C2/c ferrous metasilicate clinopyroxene / r2SCAN+U / atomic volume: 11.2 A^3/atom; vs observed: FeSiO3 (Pbca): volume 10.94 Å³/atom (297 K, diffraction)